Computed values

NbNi3Al4 (space group Pm); HSE12+SOC; density of states within about 0.2 eV of the Fermi energy: 0.297 states/eV per atom
Mn3Al (space group Fm-3m); DFT (PBEsol) (remark: not the ground state); density of states within about 0.2 eV of the Fermi energy: 1.385 states/eV per atom; average vF: 1.831 10⁵ m/s; DOS spin polarization near EF: 23.13 %; largest single-site spin moment (m_max): 0.660 μB
Y2Pt2In (space group Immm); optB86b-vdW; density of states within about 0.2 eV of the Fermi energy: 0.601 states/eV per atom
MgLaAg2 (space group Fm-3m); DFT (PBEsol); density of states within about 0.2 eV of the Fermi energy: 0.883 states/eV per atom; average vF: 4.179 10⁵ m/s; free-carrier plasma energy averaged over all directions: 4.894 eV; directionally averaged resistivity–mean free path product: 9.188 10⁻¹⁶ Ω m²
ScPtNi2 (space group P4/mmm), at 10 GPa; PBEsol+SOC; density of states within about 0.2 eV of the Fermi energy: 0.931 states/eV per atom; largest single-site spin moment (m_max): 0.165 μB; maximum absolute m_orb over all atomic sites: 0.014 μB
hexagonal ZrO, strained +3.6% in shear between [0001] and [1-100]; r2SCAN meta-GGA; density of states within about 0.2 eV of the Fermi energy: 0.030 states/eV per atom; energy relative to the unstrained structure: 7.211 meV atom⁻¹; shear stress: 4.981 GPa
Au6LiAg (space group Cmmm); r2SCAN+SOC; density of states within about 0.2 eV of the Fermi energy: 0.266 states/eV per atom
hexagonal Fe3Sn, ε_biax = +2.4% in the (0001) plane; r2SCAN meta-GGA; density of states within about 0.2 eV of the Fermi energy: 0.575 states/eV per atom; DOS spin polarization near EF: -38.32 %; largest single-site spin moment (m_max): 2.836 μB; energy relative to the unstrained structure: 10.26 meV atom⁻¹; mean biaxial stress (tension positive): 4.335 GPa; vs experiment: unstrained Fe3Sn (P63/mmc): ordered moment = 2.2 μB (for Fe, saturation magnetisation)
Ti3Zn2Ga (space group P4/mmm), ε_biax = -1.5% in the (001) plane; WC+SOC; density of states within about 0.2 eV of the Fermi energy: 0.973 states/eV per atom
FrAgF5 (space group C2/m), (010) biaxial strain, ε∥ = +2%, ε⊥ = 0; DFT (PBEsol); density of states within about 0.2 eV of the Fermi energy: 0.074 states/eV per atom; energy relative to the unstrained structure: 1.597 meV atom⁻¹; mean biaxial stress (tension positive): 0.642 GPa
LaIrPt (space group P-6m2); HSE06 hybrid DFT; density of states within about 0.2 eV of the Fermi energy: 0.318 states/eV per atom; average vF: 2.710 10⁵ m/s
Zn4OTe3 (space group P-43m), (001) biaxial strain, ε∥ = +3%, ε⊥ = 0; optB88-vdW; density of states within about 0.2 eV of the Fermi energy: 0.288 states/eV per atom; energy relative to the unstrained structure: 14.51 meV atom⁻¹; mean biaxial stress (tension positive): 3.044 GPa
SrRhGa (space group P4/nmm), -0.75% biaxial strain in the (001) plane; DFT-LDA; density of states within about 0.2 eV of the Fermi energy: 0.323 states/eV per atom; energy relative to the unstrained structure: 1.159 meV atom⁻¹; mean biaxial stress (tension positive): -0.970 GPa
LiCuZn2 (space group P6_3/mmc); HSE06 hybrid DFT; density of states within about 0.2 eV of the Fermi energy: 0.410 states/eV per atom
Sn8PbSi (space group I-4); HSE06 hybrid DFT; density of states within about 0.2 eV of the Fermi energy: 0.013 states/eV per atom; VRH shear modulus G: 27.96 GPa; VRH Young's modulus: 69.49 GPa; second-order elastic constant C11: 76.73 GPa; second-order elastic constant C12: 26.43 GPa; second-order elastic constant C13: 31.79 GPa
VNb2CN2 (space group Amm2), in the unit cell of TaNb2CN2; AM05; density of states within about 0.2 eV of the Fermi energy: 0.569 states/eV per atom
V2TaSn (space group Cmcm), on the lattice of Ti2TaSn; DFT (PBEsol); density of states within about 0.2 eV of the Fermi energy: 0.953 states/eV per atom
RuB2 (space group Pmmn), ε_biax = +0.5% in the (010) plane; MGGAC; density of states within about 0.2 eV of the Fermi energy: 0.182 states/eV per atom
LaNi2P2 (space group I4/mmm), pressurized to 7.5 GPa; PBEsol+SOC; density of states within about 0.2 eV of the Fermi energy: 0.364 states/eV per atom
HfIrCu (space group Cmcm); HSE06 hybrid DFT; density of states within about 0.2 eV of the Fermi energy: 0.465 states/eV per atom; VRH shear modulus G: 63.02 GPa; VRH Young's modulus: 170.1 GPa; ν_VRH: 0.350; polycrystalline P-wave velocity: 4.284 km/s; vt (polycrystal): 2.060 km/s
Y2TiIn2 (space group Immm), in the unit cell of Y2ScIn2; r2SCAN meta-GGA; density of states within about 0.2 eV of the Fermi energy: 0.460 states/eV per atom; DOS spin polarization near EF: 42.64 %; largest single-site spin moment (m_max): 1.522 μB; free-carrier plasma energy averaged over all directions: 2.318 eV; directionally averaged resistivity–mean free path product: 37.51 10⁻¹⁶ Ω m²
MAX-phase Ta2GaC, uniaxially strained by +1.2% along [1-100]; DFT-LDA; density of states within about 0.2 eV of the Fermi energy: 0.400 states/eV per atom
TiN, ε_biax = -2% in the (111) plane; DFT-LDA; density of states within about 0.2 eV of the Fermi energy: 0.379 states/eV per atom; average vF: 7.553 10⁵ m/s; energy relative to the unstrained structure: 14.36 meV atom⁻¹; mean biaxial stress (tension positive): -13.22 GPa
Mg2ZrRh4Ge (space group P4/mmm); r2SCAN meta-GGA; density of states within about 0.2 eV of the Fermi energy: 0.255 states/eV per atom
BaMg2AgAl (space group I4mm); vdW-DF (remark: doubtful: it relaxed to a cell whose proportions differ from the given one's by over 8%); density of states within about 0.2 eV of the Fermi energy: 0.865 states/eV per atom
PbGe (space group Pmma), in the unit cell of SnGe; DFT (PBEsol); density of states within about 0.2 eV of the Fermi energy: 0.223 states/eV per atom; average vF: 5.187 10⁵ m/s
CsCl-type CoSi (space group Pm-3m), ε_biax = -1.5% in the (001) plane; DFT (PBEsol); density of states within about 0.2 eV of the Fermi energy: 0.702 states/eV per atom; average vF: 3.220 10⁵ m/s; DOS spin polarization near EF: -38.05 %; largest single-site spin moment (m_max): 0.483 μB; energy relative to the unstrained structure: -3.757 meV atom⁻¹; mean biaxial stress (tension positive): 1.521 GPa
MnP-type PtGe (space group Pnma), ε_biax = +1.5% in the (001) plane; r2SCAN+D3(BJ)-ATM; density of states within about 0.2 eV of the Fermi energy: 0.223 states/eV per atom; energy relative to the unstrained structure: 5.311 meV atom⁻¹; mean biaxial stress (tension positive): 3.493 GPa
CuAg (space group P-3m1); HSE06 hybrid DFT; density of states within about 0.2 eV of the Fermi energy: 0.238 states/eV per atom
TaZrC (space group P31m); GAM; density of states within about 0.2 eV of the Fermi energy: 0.683 states/eV per atom
Nb4N5 (space group I4/m); r2SCAN+SOC; density of states within about 0.2 eV of the Fermi energy: 0.203 states/eV per atom
VZn3 (space group Pm-3m); DFT-LDA; density of states within about 0.2 eV of the Fermi energy: 0.451 states/eV per atom; average vF: 3.856 10⁵ m/s